Calculated properties

LaNbO4 (space group Cmc2_1) was studied in evGW0@r2SCAN, where its calculated band gap equals 4.80 eV. In the lab, LaNbO4 (monoclinic fergusonite, C2/c) shows a band gap of 4.35 eV (powder, UV-vis diffuse reflectance).